Simulation summary

Crystal, Space group, System, Theory, Remark, Result, experiment
ScSi₂NbO₈, #119, -, PBEsol, -, CBM effective mass 1.87 mₑ, -
In4Si3GeO14, R-3m, -, r2SCAN+D3(BJ)-ATM, -, mean electronic dielectric constant ε_∞ 3.977; orientationally averaged refractive index in the long-wavelength limit 1.994; signed birefringence (n_ε − n_ω) -0.021, -
AlAgSc₂, #123, -, PBEsol, -, c13 80.33 GPa; c33 107.0 GPa; c44 69.26 GPa; ħω_p (directional average) 3.717 eV; unscreened plasma energy in the basal plane 3.599 eV; Drude plasma energy ħω_p along the c axis 3.944 eV, -
Ru₃W₅, #115, -, PET-MAD-S 1.6 (machine-learned potential), -, modulus of rigidity (Hill average) 104.4 GPa; Young's modulus E in the Hill approximation 279.9 GPa; c11 510.1 GPa; c12 180.4 GPa; c13 172.5 GPa; c33 565.4 GPa, -
ordered In₀.₅Ga₀.₂₅Al₀.₂₅As₀.₇₅P₀.₂₅, #8, -, r2SCAN, -, formation energy -0.46 eV/atom, -
Rh2InSn3, Fmm2, -, PBEsol, -, density of states within about 0.2 eV of the Fermi energy 0.446 states/eV per atom, -
Cu₂ScCaSi₂, #164, at the lattice parameters of CaScCu₂Ge₂, PBEsol, -, lowest optical phonon frequency at Γ (imaginary shown as negative) 94.11 cm⁻¹, -
η-Sn₄Au, #68, "ε = +3% along [100], all other strain components zero", PBEsol, -, "density of states within about 0.2 eV of the Fermi energy 0.479 states/eV per atom; uniaxial stress (+ tensile, − compressive) 2.614 GPa", -
Na₂KPOS₃, #8, +4.5% biaxial (001) strain at constant perpendicular cell length, revM06, -, calculated minimum direct band gap 5.934 eV, -
HfNb3C2N2, P3m1, -, LDA, doubtful: it includes the strain energy of another functional's geometry, formation energy -0.86 eV/atom, -
gallium sesquiselenide, #109, (001)-plane biaxial strain: -1.2%, HSE06, -, volume 28.0 Å³ per atom, unstrained Ga2Se3 (Cc): volume 24.56 Å³/atom (diffraction)
GaAlInAs₂Sb, #8, -, PBEsol, -, formation energy -0.18 eV/atom, -